DFT results

formula; space group; case; theory; result; experiment
Na2Sb4O7; C2/c; -; r²SCAN; "density 4.49 g/cm³; energy above competing phases -11 meV/atom; cohesive energy 4.05 eV/atom"; density 4.58 g/cm³
Sr5In3; I4/mcm, tetragonal; -; r2SCAN+rVV10; volume 39 Å³ per atom; volume 39.25 Å³/atom (diffraction)
Y7Ir2Se2; Imm2, orthorhombic; -; r2SCAN+rVV10; "width of the hyperbolic range of photon energy 0.00 eV; chroma C* 8; lightness L* 70; redness a* 3; yellowness b* 7; least plasma energy over polarisations 0.85 eV"; -
SrCa2H6; P-3m1, trigonal; -; HSE; theoretical least direct gap 3.96 eV; -
Ba2SrGeO; Pnma, orthorhombic; temperature: 300; Boltzmann equation in PET-MAD, on a structure that the potential relaxed and DFT didn't; "mean lattice thermal conductivity at 300 K by the Boltzmann equation in a learned potential 1.29 W/(m K); lattice thermal conductivity in its best direction at 300 K by the Boltzmann equation in a learned potential 1.45 W/(m K); lattice thermal conductivity in its worst direction at 300 K by the Boltzmann equation in a learned potential 1.15 W/(m K); ratio of the best direction's lattice thermal conductivity to the worst's at 300 K by the Boltzmann equation in a learned potential 1.26; mean lattice thermal conductivity with one isotope of each element at 300 K by the Boltzmann equation in a learned potential 1.30 W/(m K); mean width of the phonons, as a share of their frequency, at 300 K by the Boltzmann equation in a learned potential 4.9 %"; -
BaTi2O5; C2, monoclinic; -; at 0 K, r2SCAN; "largest clamped Pockels coefficient r 13.26 pm/V; largest clamped n³r 143.2 pm/V; clamped n³r over the permittivity along the field in the best direction 3.98 pm/V"; -
YbZnGa; P63/mmc, hexagonal; -; r²SCAN; volume 20 Å³ per atom; -
HfTa2C2; R-3m, rhombohedral; -; r²SCAN; theoretical band gap 0.0 eV; -